According to MN15-L, 1T-SiTe2 (space group P-3m1) (-1.2% uniaxial strain along [1-100]) has a N(E) within ~0.2 eV of EF of 0.334 states/eV per atom and a Fermi-surface average of vF of 4.783 10⁵ m/s.
At the LAK level, Ti4MoSi3 (space group Cmmm) (at 2 GPa) shows a N(E) within ~0.2 eV of EF of 0.787 states/eV per atom.
At the HSE level, La2Sc2In2O (space group I4/mmm) (remark: doubtful: the average over energy may be far from the value at the Fermi level itself, and can even change the other way) shows a N(E) within ~0.2 eV of EF of 0.203 states/eV per atom.
At the PBEsol+SOC level, WNi7 (space group Fm-3m) shows a N(E) within ~0.2 eV of EF of 1.162 states/eV per atom, a largest single-site spin moment (m_max) of 0.269 μB and a highest atom-resolved orbital moment mL in absolute value of 0.033 μB.
At the GGA-PBEsol level, TiMoNiAl5 (space group Pmm2) shows a N(E) within ~0.2 eV of EF of 0.585 states/eV per atom.
At the DFT-LDA level, PtTa2S4Se2 (space group C2/m) (uniaxially strained by +1.2% along [010]) shows a N(E) within ~0.2 eV of EF of 0.147 states/eV per atom.
According to r²SCAN, SmLa2O4Cl (space group P4/mmm) has a N(E) within ~0.2 eV of EF of 0.611 states/eV per atom, a spin polarisation near the Fermi level of 100 %, an elastic modulus C11 of 134.3 GPa, an elastic modulus C12 of 73.45 GPa, an elastic modulus C13 of 19.53 GPa and an elastic modulus C33 of 73.70 GPa.
According to r²SCAN, Au2AgSn4 (space group R-3m) (at 6 gigapascals) has a N(E) within ~0.2 eV of EF of 0.358 states/eV per atom.
At the r²SCAN level, Fe5Pt4Ni (space group P4/mmm) (uniaxially strained by -0.75% along [001]) shows a N(E) within ~0.2 eV of EF of 0.667 states/eV per atom, a spin polarisation near the Fermi level of -59.66 %, a largest single-site spin moment (m_max) of 3.267 μB and a uniaxial stress (tension positive) of -1.433 GPa.
According to SCAN+rVV10, In3S4 (space group R-3m) has a N(E) within ~0.2 eV of EF of 0.144 states/eV per atom.
According to r2SCAN+rVV10, MgPtAu6 (space group I4/mmm) has a N(E) within ~0.2 eV of EF of 0.294 states/eV per atom.
At the GGA-PBEsol level, RuO2 (space group C2/m) ((001) biaxial strain, ε∥ = +1%, ε⊥ = 0) shows a N(E) within ~0.2 eV of EF of 0.546 states/eV per atom, a strain-induced change in total energy of 3.220 meV per atom and a direction-averaged in-plane stress σip (positive for tension) of 5.157 GPa.
According to r²SCAN, ScNbMnFe (space group P42/mmc) (+3% biaxial strain in the (001) plane) has a N(E) within ~0.2 eV of EF of 0.872 states/eV per atom, a spin polarisation near the Fermi level of -24.43 % and a largest single-site spin moment (m_max) of 3.283 μB.
According to HSE, Fe6Co (space group R-3m) (at 1.5 gigapascals) has a N(E) within ~0.2 eV of EF of 0.434 states/eV per atom, a spin polarisation near the Fermi level of -57.61 % and a largest single-site spin moment (m_max) of 3.003 μB.
At the GGA-PBEsol level, Ni3Al4 (space group R-3m) shows a N(E) within ~0.2 eV of EF of 0.494 states/eV per atom.
According to HSE, Sb2GaP2As (space group Immm) (at 10 gigapascals) has a N(E) within ~0.2 eV of EF of 0.298 states/eV per atom.
According to rev-vdW-DF2, NbSnSe4 (space group C2/m) (on the lattice of NbSnS4) has a N(E) within ~0.2 eV of EF of 0.375 states/eV per atom.
According to GGA-PBEsol, MnNi7 (space group Fm-3m) (at 4 gigapascals) has a N(E) within ~0.2 eV of EF of 1.249 states/eV per atom, a spin polarisation near the Fermi level of -52.31 % and a largest single-site spin moment (m_max) of 3.115 μB.
At the r²SCAN level, MnPdN2 (space group I-42d) (uniaxially strained by -2.4% along [100]) shows a N(E) within ~0.2 eV of EF of 0.730 states/eV per atom, a strain-induced change in total energy of 0.605 meV per atom and a uniaxial stress (tension positive) of -1.695 GPa.
According to r2SCAN+D3(BJ), NiAs-type AlAs has a N(E) within ~0.2 eV of EF of 0.149 states/eV per atom.
At the revTPSS level, SrVSb2 (space group R-3m) (lattice fixed to that of SrZrSb2) shows a N(E) within ~0.2 eV of EF of 1.069 states/eV per atom, a Fermi-surface average of vF of 2.283 10⁵ m/s, a spin polarisation near the Fermi level of 67.94 % and a largest single-site spin moment (m_max) of 1.836 μB.
According to PBEsol+U, cubic LaFeO3 (space group Pm-3m) has a N(E) within ~0.2 eV of EF of 0.102 states/eV per atom, a spin polarisation near the Fermi level of -12.62 %, a largest single-site spin moment (m_max) of 4.068 μB and a ΔE (vs. P4/mbm phase) of 61.11 meV per atom. As measured, LaFeO3 (Pnma) has an ordered moment of 4.4 μB (for Fe, 110 K, neutron powder diffraction).
At the PBEsol+SOC level, CsCl-type CoSi (space group Pm-3m) shows a N(E) within ~0.2 eV of EF of 0.901 states/eV per atom, a largest single-site spin moment (m_max) of 0.473 μB and a highest atom-resolved orbital moment mL in absolute value of 0.012 μB.
According to GGA-PBEsol, Mo3Co3Cu (space group R3m) has a N(E) within ~0.2 eV of EF of 1.082 states/eV per atom, a spin polarisation near the Fermi level of -5.09 % and a largest single-site spin moment (m_max) of 0.842 μB.
At the r²SCAN level, V5Ir (space group Cmmm) (at 2 GPa) shows a N(E) within ~0.2 eV of EF of 0.728 states/eV per atom.
According to DFT-LDA, Ti4VIn3 (space group I4/mmm) has a N(E) within ~0.2 eV of EF of 0.638 states/eV per atom.
At the GGA-PBEsol level, MnSn2 (space group I4/mcm) (uniaxially strained by +2.4% along [001]) shows a N(E) within ~0.2 eV of EF of 0.571 states/eV per atom, a spin polarisation near the Fermi level of -31.53 %, a largest single-site spin moment (m_max) of 2.270 μB, an E_MCA (positive: easy axis, negative: easy plane) of -0.142 meV per atom, a magnetocrystalline anisotropy energy density (positive for an easy axis) of -1.199 MJ/m³ and an orbital magnetic moment of the most magnetic element of 0.037 μB. Experimentally, unstrained MnSn2 (I4/mcm) has an ordered moment of 2.33 μB (for Mn).
According to r²SCAN, Ca3Cd2AsP3 (space group Cm) has a N(E) within ~0.2 eV of EF of 0.064 states/eV per atom.
At the LDA (VWN) level, Cu5Zn4Pb (space group P4/mmm) shows a N(E) within ~0.2 eV of EF of 0.288 states/eV per atom.
According to DFT-LDA, LaHfP2 (space group R-3m) has a N(E) within ~0.2 eV of EF of 0.371 states/eV per atom and a Fermi-surface average of vF of 6.411 10⁵ m/s.
According to GGA-PBEsol, Ti3Co5 (space group Cmmm) has a N(E) within ~0.2 eV of EF of 0.662 states/eV per atom, a spin polarisation near the Fermi level of -14.81 % and a largest single-site spin moment (m_max) of 0.395 μB.
According to vdW-DF3-opt1, Mn6O (space group P-31m) (uniaxially strained by -2.25% along [11-20]) has a N(E) within ~0.2 eV of EF of 1.141 states/eV per atom.